DFT results

tetragonal zircon BiVO4 (I41/amd), +2.25% biaxial strain in the (001) plane
functional: HISS
volume: 14.5 Å³/atom
lab value: unstrained BiVO4 (I41/amd): volume 14.63 Å³/atom (diffraction)

Mg₂Sr₃BaSbAs₃ (Cm)
functional: r2SCAN meta-GGA
volume: 31.4 Å³/atom

Pt₄Rh₃Ru (P4/mmm)
functional: HSE12
volume: 14.4 Å³/atom

hcp metallic silver (P6₃/mmc), (112̄0)-plane biaxial strain: +2%
functional: r2SCAN meta-GGA
volume: 17.7 Å³/atom
lab value: unstrained Ag (P63/mmc): volume 17.81 Å³/atom (diffraction)

CSi₇ (R3)
functional: DFT (PBEsol)
volume: 15.5 Å³/atom

Si₄C₃Ge (Pmm2), (001)-plane biaxial strain: -1%
functional: rev-vdW-DF2
volume: 12.3 Å³/atom

Rb2NaP (P63/mmc)
functional: SevenNet-l3i5 (machine-learned potential)
volume: 34.7 Å³/atom

La5YO9 (P31m)
functional: r²SCAN0
volume: 15.8 Å³/atom

HgAg₂GeTe₄ (I4̄2m)
functional: DFT (PBEsol)
volume: 31.3 Å³/atom

ZrCa₆Se₈ (Fm3̄m), under 2 GPa pressure
functional: HSE06 hybrid DFT
volume: 26.3 Å³/atom

Cd₄HgSeTe₄ (R3m)
functional: Stillinger-Weber (force field)
volume: 32.6 Å³/atom

AuPt₅ (P4/mmm), (001)-plane biaxial strain: -1.2%
functional: r2SCAN meta-GGA
volume: 15.6 Å³/atom

Co₂MoB₂ (I4/mmm)
functional: PET-OMat-S (machine-learned potential)
volume: 9.3 Å³/atom

Al₂GaP₂Sb (I4̄m2), (001)-plane biaxial strain: +1%
functional: r2SCAN meta-GGA
volume: 23.4 Å³/atom

SnSrN (P4/nmm)
functional: rVV10
volume: 21.8 Å³/atom

WZn (P21/m)
functional: AM05
volume: 14.5 Å³/atom

AgSO4 (P-1), +3% biaxial strain in the (010) plane
functional: PET-OMAD-S (machine-learned potential)
volume: 14.4 Å³/atom

ordered CdS₀.₆Te₀.₄ (I4̄m2), [001] axis strained uniaxially by -2.25%
functional: rev-vdW-DF2
volume: 29.8 Å³/atom

PtY₂Te (R3̄m)
functional: DFT (PBEsol)
volume: 26.1 Å³/atom

ordered AlP₀.₅As₀.₅ (C2/m)
functional: PET-OMAD-S (machine-learned potential)
volume: 22.3 Å³/atom

Y₂O₂Te (yttrium oxytelluride) (I4/mmm), under 2.5 GPa pressure
functional: r2SCAN meta-GGA
volume: 18.7 Å³/atom

δ-Al₃Pd₂
functional: DFT (PBEsol)
volume: 15.8 Å³/atom

SnTi₂ZrS₈ (P2/m), (001)-plane biaxial strain: +1.5%
functional: r²SCAN+D3(BJ)
volume: 21.6 Å³/atom

Cr₂V (I4/mmm)
functional: DFT-LDA
volume: 11.3 Å³/atom

Cu5Si (P-62m), -1% uniaxial strain along [11-20]
functional: PET-MAD-S 1.6 (machine-learned potential)
volume: 11.5 Å³/atom

GaIn₂AgF₆ (P3̄m1)
functional: DFT-LDA
volume: 16.0 Å³/atom

Hg₃SSe₂ (P3m1)
functional: r2SCAN meta-GGA
volume: 28.4 Å³/atom

Cu₂Ta (I4/mmm)
functional: BEEF-vdW
volume: 14.3 Å³/atom

Mn₂YSiP (I4mm)
functional: TM
volume: 14.6 Å³/atom

Al₃CuCa₂ (R3̄m)
functional: DFT-LDA
volume: 18.8 Å³/atom

Ti4RuPd (P4/mmm)
functional: MACE-MPA-0 (machine-learned potential)
volume: 15.6 Å³/atom

TiZr₂Mg₃N₆ (C2/m)
functional: HSE06 hybrid DFT
volume: 10.8 Å³/atom